DFT results

LDA gives InSn2Te3 (space group P-3m1) (remark: doubtful: it includes the strain energy of another functional's geometry) a formation energy of -0.3 eV/atom. ωB97X gives Rb2K2Na4Se3S (space group I4mm) a calculated band gap of 7.3 eV. rev-vdW-DF2 predicts that Hf2PtS4Se2 (space group P3m1, #156) has a calculated smallest direct gap of 1.169 eV. r²SCAN predicts that Li4SSe (space group R-3m) has a mean electron effective mass of 0.38 m_e. LDA predicts that YAg2In4 (space group P4/mmm) has a density of states within about 0.2 eV of the Fermi level of 0.375 states/eV per atom. PBEsol gives beta-Ge3N4 (space group P63/m) (at 5 GPa) a static dielectric constant of 10. Experiment gives Ge3N4 (phase not stated) a static permittivity of 6.5 (film). PBEsol predicts that In3GaSbAs3 (space group R3m, #160) has a lowest optical phonon at the zone centre (negative if imaginary) of 33.24 cm⁻¹. r²SCAN predicts that MgZn4Se2Te3 (space group I-4m2, #119) (-1.2% uniaxial strain along [001]) has a volume of 27 Å³/atom. HSE06 predicts that Zn3V2O8 (space group P-1, #2) has a calculated smallest direct gap of 4.476 eV. Experiment gives Zn3V2O8 (Cmce) a band gap of 2.96 eV (powder, UV-vis absorption edge with integrating sphere). LDA predicts that CsZn4BiAs2 (space group P4/mmm, #123) (at 2 GPa) has a volume of 23 Å³/atom. r²SCAN gives In3SnGe2Sb3 (space group R3) a formation energy of 0.1 eV/atom. SevenNet-0 (machine-learned potential) gives HfPtAu2 (space group P4/mmm, #123) a formation energy of -0.7 eV/atom. r2SCAN+D3(BJ)-ATM+SOC predicts that InGa2Al2As5 (space group I-4m2, #119) has a formation energy of -0.5 eV/atom. r2SCAN+D3(BJ) predicts that Hf4Si2AsPTe4 (space group I-42m, #121) has a density of 8.572 g/cm³, a mean distance to the nearest neighbour of 2.744 Å, a lattice constant a of 5.190 Å, a lattice constant c of 19.94 Å, a mean distance from As to its 8 nearest neighbours of 2.675 Å and a mean distance from P to its 8 nearest neighbours of 2.648 Å. PBEsol predicts that Ba3Au2Zn2As4 (space group P-3m1, #164) (+1.5% uniaxial strain along [1-100]) (remark: without LO-TO splitting) has a highest zone-center phonon frequency of 196 cm-1. SevenNet-0 (machine-learned potential) predicts that TlBiO4 (space group Cmmm, #65) (remark: doubtful: the cells may differ in a second way, such as a distortion that only some of them made, so their differences needn't come from the stated change) has a formation energy of -0.8 eV/atom.